First-principles data

Co3Mn8Nb in P3m1, no. 156; LDA; net magnetization: 0.2 μB/atom
Br6CdNi2 in P-31m, no. 162; optB88-vdW+U; net magnetization: 0.4 μB/atom
Fe2PtNi5 in Cmmm, +1.5% biaxial strain in the (001) plane, other dimensions held; PBEsol; net magnetization: 1.2 μB/atom
CoCuAuNi2 in P4mm, +0.8% biaxial strain in the (001) plane; PBEsol; net magnetization: 0.5 μB/atom
Cr2Te2ClI in Pmm2; optB88-vdW; net magnetization: 1.0 μB/atom
TiCu3 in Pm-3m, on the lattice of TiPd3; mBEEF; net magnetization: 0.5 μB/atom
Co4Mo3Sn2 in P-3m1, no. 164; HSE06; net magnetization: 0.9 μB/atom
FeRh3Al2 in P4/mmm; LDA; net magnetization: 0.7 μB/atom
CoIr2Ge4 in C2/m; optPBE-vdW; net magnetization: 0.1 μB/atom
Hf6CrOsRu4 in Immm; HSE06; net magnetization: 0.2 μB/atom
BrCl5CrCs2K in I4mm, no. 107; PBEsol; net magnetization: 0.3 μB/atom
S3Se5Ti3V in P3m1, no. 156, +3% [1-100] uniaxial strain, lateral dimensions fixed; rev-vdW-DF2; net magnetization: 0.1 μB/atom
Co2U in Fd-3m, no. 227; optPBE-vdW; net magnetization: 0.2 μB/atom
Fe3Ir5 in P2/m, no. 10; r2SCAN; net magnetization: 0.0 μB/atom
Rh2Si2U in Fmmm, no. 69, +2.25% biaxial (110) strain at constant perpendicular cell length; PBEsol+SOC; net magnetization: 0.0 μB/atom
PtSnU in P-62m, no. 189, +1% [1-100] uniaxial strain; HSE06; net magnetization: 1.0 μB/atom
CoFeMnNi in R3m, no. 160, +4.5% biaxial strain parallel to (0001); r2SCAN; net magnetization: 2.2 μB/atom; vs measured: unstrained CoFeMnNi (fcc, Fm-3m): saturation moment per atom 0.19 μB (as-cast, not at 0 K)
AgNi in P4/mmm, no. 123; v2-sregTM; net magnetization: 0.2 μB/atom
Au5Mo in P2/m, no. 10, +0.8% biaxial strain parallel to (001); r2SCAN; net magnetization: 0.0 μB/atom
DyAuPb in F-43m; PBEsol; net magnetization: 1.6 μB/atom
FeSi2Ti2 in P4/mbm, no. 127, +1.5% biaxial strain parallel to (100); PBEsol; net magnetization: 0.1 μB/atom
B2CoGaO6 in R-3, no. 148, FM ordering; r2SCAN; net magnetization: 0.4 μB/atom
CoPt3 in Pm-3m, no. 221, -1% [001] uniaxial strain; LDA (VWN); net magnetization: 0.7 μB/atom; vs measured: unstrained Co0.25Pt0.75 (Pm-3m): saturation moment per atom 0.61 μB
UCo6Ge6 in P6/mmm; rVV10; net magnetization: 0.2 μB/atom
CaFeGe2Pd in I-4m2, no. 119; PBEsol (remark: not the ground state); net magnetization: 0.3 μB/atom
CoNi5Pd3Pt in Pm, no. 6; PBEsol; net magnetization: 0.7 μB/atom
Co2Cu7 in P-31m, no. 162, in the Co2Pt7 lattice; LDA; net magnetization: 0.4 μB/atom
Ba2IrNiO6 in Fm-3m; vdW-DF; net magnetization: 0.5 μB/atom
AlCo8Fe4Si3 in Pm-3m, no. 221; r²SCAN-L; net magnetization: 1.4 μB/atom
AsMnORh in Pmmn, no. 59, 90° spin spiral; PBEsol; net magnetization: 0.0 μB/atom
HfZr3Co4Pt4In4 in P-43m, spins parallel; r2SCAN; net magnetization: 0.5 μB/atom
Mn3Fe2Pt in P3m1; HISS (remark: not the ground state); net magnetization: 3.2 μB/atom